Cd₄SeTe₃ in P3m1
functional: SCAN
volume: 33.2 Å³/atom

CuRh₂P₂I₂ in F-43m
functional: MACE-MPA-0 (machine-learned potential)
volume: 22.1 Å³/atom

BiNbO₄ (bismuth niobate) in Cmmm
functional: PET-MAD-S 1.6 (machine-learned potential)
volume: 14.1 Å³/atom
lab value: BiNbO4 (P-1): volume = 13.55 Å³/atom (diffraction)

In₂Ga₂AlN₅ in R3m
functional: DFT (LDA)
volume: 10.2 Å³/atom

Ga₂BN₃ in R3
functional: AM05
volume: 9.4 Å³/atom

AuCuSn₂ in R3
functional: DFT-r2SCAN
volume: 20.9 Å³/atom

matlockite-type PbFBr
functional: SevenNet-0 (machine-learned potential)
volume: 23.8 Å³/atom
lab value: volume = 22.10 Å³/atom (diffraction)

AlAg2Ni in Pmm2, at 12 GPa
functional: EAM (force field)
volume: 14.4 Å³/atom

rock-salt rubidium chloride, at 6 GPa
functional: DFT (LDA)
volume: 27.2 Å³/atom
lab value: RbCl (Fm-3m) at ambient pressure: volume = 35.63 Å³/atom (diffraction)

In₂Ga₂AlSb₅ in R3m
functional: DFT-PBEsol
volume: 31.2 Å³/atom

HfSSe in P3m1, [0001] axis strained uniaxially by -4.5%
functional: PBE+D3(BJ)
volume: 22.0 Å³/atom

CoPtCu in P3m1
functional: DFT-PBEsol
volume: 12.6 Å³/atom

Ce₃TaO₆Cl₃ in P6₃/m, +2.4% (0001) biaxial strain
functional: PET-OMat-S (machine-learned potential)
volume: 16.5 Å³/atom
lab value: unstrained Ce3TaO6Cl3 (P63/m): volume = 15.49 Å³/atom (diffraction)

NbP in P-6m2, -0.75% biaxial strain in the (10-10) plane
functional: PET-OMAD-S (machine-learned potential)
volume: 15.4 Å³/atom

Mg₂AsBr in R-3m
functional: MACE-MPA-0 (machine-learned potential)
volume: 23.4 Å³/atom

ZnSiN₂ (zinc silicon nitride) in P-6m2
functional: PBE+D3(BJ)
volume: 11.5 Å³/atom